First-principles data

* ordered W0.75Mo0.25O3 (I4mm, #107), at a pressure of 6 GPa: DFT-PBEsol cell volume per atom 13.5 Å3/atom
* CsSrCl3 (Cm, #8), uniaxial strain ε = -1.5% along [100]: PBE0@PBE theoretical E_g^dir 7.343 eV
* LaNi4Ga (P-6m2, #187): MACE-MPA-0 (machine-learned potential) formation enthalpy -0.42 eV/atom
* Ni2AuSn (Fm-3m, #225): PW91 DOS near E_F (about ±0.2 eV) 0.514 states/eV per atom, ⟨v_F⟩ 6.802 10⁵ m/s
* ordered Sn0.125Si0.875C (Pm, #6), [010], [001] shear strain component = +4.5%: GFN1-xTB (tight binding) directional harmonic mean hole mass ⟨1/m_h*⟩⁻¹ 1.112 m_0, strain-induced change in total energy 7.457 meV atom⁻¹, shear stress τ 4.612 GPa
* ordered Na0.5Li0.5NbO3 (R3, #146), uniaxial strain ε = -3% along [0001]: DFT-PBE cell volume per atom 11.6 Å3/atom
* cubic perovskite LaFeO3, at a pressure of 6 GPa: LAK (remark: doubtful) cell volume per atom 12.0 Å3/atom [lab value: LaFeO3 (Pnma) at ambient pressure: volume 12.14 Å³/atom (275 K, diffraction)]
* ordered Sn0.2Si0.8C (R3m, #160): DFT-PBE directional harmonic mean hole mass ⟨1/m_h*⟩⁻¹ 0.606 m_0
* PbSi5C3Ge3 (P3m1): WC DOS near E_F (about ±0.4 eV) 0.151 states/eV per atom
* ordered NbS0.5Se1.5 (P3m1, #156): vdW-DF-C09 (remark: doubtful: it includes the strain energy of another functional's geometry) formation enthalpy -1.01 eV/atom
* NiCu3Al (R3m, #160): PET-OMat-S (machine-learned potential) G_H 51.75 GPa, isotropic Young's modulus in the Voigt–Reuss–Hill (VRH) scheme 138.3 GPa, elastic constant C11 214.4 GPa, elastic constant C12 102.9 GPa, elastic constant C13 95.99 GPa, elastic constant C33 250.6 GPa
* InBN2 (P-4m2, #115), uniaxial strain ε = +0.5% along [110]: DFT (LDA) lowest ω_opt(Γ) (< 0 if imaginary) 253.2 1/cm